* NbTiC₂ in I4₁/amd, no. 141: PET-OMAD-S (machine-learned potential) formation energy -0.82 eV/atom
* BeZnS2 in P-4m2, +0.5% uniaxial strain along [100]: PBEsol on HSE06 bands+SOC electron mobility at 300 K (mean over directions) 140.3 cm²/(V s), electron mobility at 300 K (along the stress) 113.6 cm²/(V s), electron mobility at 300 K (across the stress, on average) 153.7 cm²/(V s), hole mobility at 300 K (mean over directions) 90.89 cm²/(V s), hole mobility at 300 K (along the stress) 46.46 cm²/(V s), hole mobility at 300 K (across the stress, on average) 113.1 cm²/(V s)
* ZnHg₂Te₃ in P3m1, no. 156: SevenNet-0 (machine-learned potential) formation energy -0.28 eV/atom
* Li₂NaAs in Fm3̄m, no. 225: DFT-PBEsol static dielectric constant 16.0
* B1 lithium hydride: DFT-PBEsol (remark: without LO-TO splitting) highest zone-center phonon frequency 629 cm-1; vs experiment: highest zone-centre phonon 592.4 cm⁻¹
* InScN₂ in I4̄2d, no. 122: DFT-PBEsol (remark: doubtful) lattice thermal conductivity along the c axis at 300 K 34.05 W/(m K)
* zircon-type ZrSiO₄, external pressure of 5 GPa: DFT-PBEsol lattice constant a 6.563 Å, lattice constant c 5.957 Å, density 4.746 g/cm³, mean distance to the nearest neighbour 1.705 Å, shortest distance from Si to its first shell of neighbours 1.625 Å, longest distance from Si to its first shell of neighbours 1.625 Å; vs experiment: ZrSiO4 (zircon, I41/amd) at ambient pressure: a = 6.604, c = 6.006 Å (natural, annealed 1 h at 1100 C in borate flux, X-ray powder diffraction), density 4.7 g/cm³ (298 K)
* zinc-blende boron monophosphide in F4̄3m, no. 216: PET-OMat-S (machine-learned potential) mean lattice thermal conductivity at 300 K 416.8 W/(m K), mean lattice thermal conductivity at 300 K with a single isotope of each element 465.6 W/(m K); vs experiment: thermal conductivity 350 W/(m K) (300 K)
* TaHfCN in P3m1, no. 156: DFT-PBEsol density of states within about 0.2 eV of the Fermi level 0.198 states/eV per atom, mean Fermi velocity 5.012 10⁵ m/s, Drude plasma energy (mean over directions) 3.884 eV, Drude plasma energy (in the basal plane) 3.170 eV, Drude plasma energy (along c) 5.017 eV, resistivity times mean free path, ρλ (mean over directions) 19.43 10⁻¹⁶ Ω m²
* aluminium (Al), under biaxial strain of +1% in the (110) plane: DFT-r2SCAN (remark: doubtful: the k-mesh, or the interpolation on it, may be too coarse) volume 16.2 Å³/atom; vs experiment: unstrained Al (Fm-3m): volume 16.60 Å³/atom (diffraction)
* MoVN₂ in Imm2, no. 44: DFT-PBEsol density 7.940 g/cm³, mean distance to the nearest neighbour 2.099 Å, lattice constant a 2.791 Å, lattice constant b 5.435 Å, lattice constant c 4.823 Å, mean distance from the Mo site to its 6 nearest neighbours 2.109 Å
* zinc-blende CdTe in F-43m, +1% biaxial strain in the (001) plane, other dimensions held: DFT-PBEsol mean distance to the nearest neighbour 2.834 Å, shortest distance from Cd to its first shell of neighbours 2.834 Å, longest distance from Cd to its first shell of neighbours 2.834 Å
* Pt₂Sc in Fd3̄m, no. 227: DFT-PBEsol volume 17.1 Å³/atom
* WVN in R3m: DFT-PBEsol elastic Debye temperature 426.0 K
* Al₂MoTi in I4/mmm, no. 139: DFT-r2SCAN formation energy -0.37 eV/atom
* trigonal barium silicide: PET-OMat-S (machine-learned potential) volume 25.7 Å³/atom; vs experiment: volume 25.20 Å³/atom (diffraction)